Crystal  Space group  Case  Method  Theoretical Eg [eV]  experimental value
Pd4AuIn6  P4/mmm  -  GGA-PBE  0.00  -
CsInBr₂  No. 38  -  HSE  3.48  -
FeSi₂  No. 64  start: r²SCAN  GW (G0W0 from r2SCAN)  1.02  band gap = 0.81 eV (beta (orthorhombic), single crystal, 70 K, optical transmission)
MnNi₆GeTe  No. 38  -  r2SCAN+rVV10  0.00  -
NaBTeO₅  No. 15  -  r²SCAN  2.74  -
NaCu₂AlP₂  No. 72  -  HSE  1.70  -
Na₂La₂HgO₅  No. 166  -  r²SCAN  2.38  -
CrF4  Cc  -  r2SCAN+U  0.97  -
LiLuTe₂  No. 186  -  HSE  1.79  -
MnVF₄  No. 65  -  GGA-PBE  0.56  -
KCuGa2Ge2  R-3m  -  HSE06+D3  0.00  -
NaNiAlO₄  No. 10  -  HSE  2.40  -
Li₂MgS₂  No. 115  -  r2SCANh  4.43  -
AgIO₄  No. 121  -  HSE  1.67  AgIO4 (I41/a): optical gap = 1.69 eV (powder, direct, UV-vis diffuse reflectance)
BaBeB₂O₅  No. 4  -  HSE  3.92  -
Ir2MoO6  P312  -  HSE  1.38  -
Pt₂TeCl₆  No. 2  -  HSE  2.57  -
KEuCr₂O₆  No. 123  -  r²SCAN  0.00  -
NiO2  R-3m  -  HSE  2.56  -
LiS·H₂O  No. 71  -  HSE  3.29  -
CsScTeS  No. 62  -  HSE  1.85  -
LiMnN  No. 129  -  r2SCAN+rVV10  0.95  -
MnCoB  Ima2  -  r²SCAN  0.00  -
MgIn₂Se₄  No. 227  -  HSE  1.83  -
SrPbSe₂  No. 166  -  r2SCANh  2.32  -
KAgS  No. 187  -  HSEsol  1.12  -
Na₄GeS₄  No. 114  -  r²SCAN  2.93  -
CdNiVO4  Imma  -  r²SCAN  0.60  -
AgB₃O₅  No. 5  -  r2SCAN+rVV10  2.51  -
NbOF3  I4  -  HSE  5.79  -
LuMg2TaN4  P2/c  -  DD-RSH-CAM with spin-orbit coupling  1.92  -
Hf₃Ir₂Pt₁₃Sn₂  No. 123  -  GGA-PBE  0.00  -